Computed values

PBE+D3(BJ) predicts that Te (Cmmm) has a V/N of 32 Å^3/atom. In the lab, Te (P3121) shows a volume of 33.94 Å³/atom (diffraction). LDA predicts that MgBrI (No. 156) (-1.6% uniaxial deformation along [11$\bar{2}$0]) has a V/N of 28 Å^3/atom.